Computed values

tetragonal silicon disulfide (space group #122), -1.6% biaxial strain in the (110) plane | DFT-r2SCAN | volume 21.9 Å³ per atom [measured: unstrained SiS2 (I-42d): volume = 21.34 Å³/atom (diffraction)]